First-principles data

Compound	Space group	Case	Theory	Remark	Result	lab value
AgScGe	-	(10-10)-oriented film, approximately 8 Å thick, indexed in the unit cell of the ordered structure	DFT (LDA)	-	D(E) averaged from about 0.2 eV below to about 0.2 eV above EF 0.538 states/eV per atom	-
ordered Hf₀.₅Zr₀.₅STe	-	2D slab	DFT-PBEsol	-	workfunction 5.09 eV	-
Ga₂InP₃	Imm2	(100)-oriented surface, 7.9 Å slab	HSE06@PBE	-	computed band gap 1.97 eV	-
cubic elpasolite YNaCs₂F₆	-	-	DFT-r2SCAN	-	lattice parameter a 9.012 Å	a = 9.075 Å (powder, diffraction)
L11 CuNi	-	(10-10)-oriented surface, 5.7 Å slab	AM05	doubtful	workfunction 4.66 eV	-
cubic perovskite TiBaO₃	-	-	DFT-r2SCAN	-	volume per atom 12.8 Å3/atom	volume 12.86 Å³/atom (diffraction)
YAl3N4	Cm	C substituting for N (site 3 of 8), 6.25% C	DFT-PBEsol	-	lattice parameter a 21.32 Å; unit-cell edge length b 3.276 Å; lattice constant c 5.788 Å; ⟨dNN⟩ (dopant site, 3-fold coordination) 2.001 Å; relative change in mean atomic volume 0.815 %	-
ZrHf₂Si₃N₈	P1	-	PET-OMat-S (machine-learned potential)	-	volume per atom 11.9 Å3/atom	-
β-PdCu	-	Li on the Cu site, 1 in every 16 substituted	DFT-PBEsol	-	lattice parameter a 2.961 Å; ⟨dNN⟩ (dopant site, 8-fold coordination) 2.560 Å; relative change in mean atomic volume -0.139 %	-
CdO	Fm-3m	(001) surface, 11.9 Å film	DFT-PBE	doubtful	D(E) averaged from about 0.2 eV below to about 0.2 eV above EF 0.061 states/eV per atom	-
ordered WSe₁.₂₅Te₀.₇₅	Pm	-	r²SCAN+rVV10	-	computed largest gap near EF 1.016 eV; computed energy gap between occupied and unoccupied states 1.016 eV	-
Y₂GeSiO₇	Cm	N on the O site (site 5 of 5), 1 in every 21 substituted	HSE06@PBE	doubtful	computed largest gap near EF 3.001 eV	-